First-principles data

crystal & space group & functional & volume [Å³ per atom] & lab value \\
\hline
PtS & P42/mmc & PBEsol & 18.3 & volume = 18.36 Å³/atom (diffraction) \\
orthorhombic dimolybdenum carbide & - & r²SCAN+D3 & 12.3 & - \\
diamond-cubic germanium & Fd$\bar{3}$m & r²SCANh & 22.6 & volume = 22.63 Å³/atom (diffraction) \\
Ni31Si12 & P321 & LAK & 11.1 & volume = 11.01 Å³/atom (diffraction) \\
beta-CdTeO3 & Pnma & r²SCAN0 & 14.9 & volume = 14.95 Å³/atom (293 K, diffraction) \\
KNb3O8 & Cmcm & AM05 & 15.3 & volume = 14.91 Å³/atom (diffraction) \\
cubic GaVNi$_{2}$ & Fm$\bar{3}$m & PBE & 12.2 & volume = 12.23 Å³/atom (diffraction) \\
hcp rhenium & P6$_{3}$/mmc & revPBE & 15.1 & volume = 14.71 Å³/atom (diffraction) \\
Ag2WO4 & Pnn2 & r²SCAN+rVV10 & 13.1 & - \\
tetragonal pentaniobium trisilicide & I4/mcm & r²SCAN0 & 15.8 & volume = 16.03 Å³/atom (diffraction) \\
monoclinic boron carbide & Cm & vdW-DF3-opt2 & 7.2 & - \\
tetradymite-type Sb2Te2Se & R-3m & AM05 & 30.6 & volume = 30.32 Å³/atom (302 K, diffraction) \\
Sb5O7I & P21/c & revPBE+D3 & 18.4 & volume = 19.20 Å³/atom (diffraction) \\
orthorhombic barium orthosilicate & Pnma & B3LYP & 16.6 & volume = 15.84 Å³/atom (diffraction) \\
zincblende gallium antimonide & - & rev-vdW-DF2 & 29.5 & - \\
cubic PbPd$_{3}$ & Pm$\bar{3}$m & PBEsol & 16.4 & volume = 16.16 Å³/atom (diffraction) \\